- vanadium rhenium oxide (V₂ReO₆) (C2/m, No. 12): DFT (r2SCAN) formation energy per atom -2.29 eV atom⁻¹
- yttrium scandium chloride (YScCl₃) (C2/m, No. 12): hybrid DFT (HSE06) computed VBM–CBM gap 1.21 eV
- potassium copper gold fluoride (KCu₂AuF₈) (C2/m, No. 12), bands: r2scan: DFT (r2SCAN) bandwidth W of the frontier d band 1.43 eV, t_max (frontier d bands) 0.193 eV, dimensionality of the network of ions linked by large transfer integrals 2, frontier d-level spread 0.00 eV
- manganese tin telluride (MnSnTe₅) (I4̄, No. 82): r2SCAN+rVV10 magnetization M 0.00 μB/atom
- SbOCl₃ (P1̄, No. 2): r2SCAN+D4 magnetization M 0.00 μB/atom
- FePO₄-II: hybrid DFT (HSE06) computed smallest direct gap 3.45 eV, density ρ 3.84 g/cm3 [experimental value: density 3.86 g/cm³ (ε, average of three determinations, metastable high-pressure phase, crystal structure)]
- potassium calcium bromide (KCaBr₃) (Pm3̄m, No. 221): G0W0 with the Bethe-Salpeter equation (from r2SCAN) lowest direct exciton energy (G0W0+BSE) 6.36 eV, computed exciton binding energy included in the optical gap 0.68 eV
- calcium manganese oxide (Ca₂MnO₄) (I4/mmm, No. 139): r2SCAN+U+rVV10 maximum local moment m_max 2.46 μB, μ0M 0.00 T, energy change from FM to the most stable non-FM ordering -73 meV per magnetic atom [experimental value: ordered moment 2 μB (tetragonal, for Mn, 4.2 K)]
- Mn3Cl5 (P-3m1): r2SCAN+U+rVV10 computed smallest direct gap 2.41 eV
- cesium strontium thorium fluoride (CsSrThF₇) (Amm2, No. 38): hybrid DFT (HSE06) formation energy per atom -3.94 eV atom⁻¹
- Mn₂CoSn intermetallic (F4̄3m, No. 216): DFT (r2SCAN) density ρ 8.13 g/cm3, cohesive energy per atom 3.63 eV atom⁻¹, density of states at the Fermi level 0.40 per eV per atom
- Rb2PdC2 (P-3m1): hybrid DFT (HSE06) computed smallest direct gap 2.44 eV [experimental value: smallest direct gap 2.77 eV (powder, diffuse reflectance)]